First-principles data

We ran LDA on In2SeS (No. 186) and found that its average electron effective mass is 0.08 mₑ. When Ga3PSb2 (No. 44) is calculated with PET-MAD-S 1.6 (machine-learned potential), the isotropic shear modulus μ (Hill approximation) is 35.96 GPa and the Young's modulus (Voigt–Reuss–Hill average) is 88.99 GPa. As measured, NaVO3 (Cc) has a volume of 13.74 Å³/atom (diffraction). We ran PBEsol on α-sodium trioxovanadate(V) (No. 15) and found that its mean atomic volume is 14 Å³ per atom. We ran B3PW91 on TiGeO4 (F-43m) and found that its computed bandgap energy is 6.3 eV.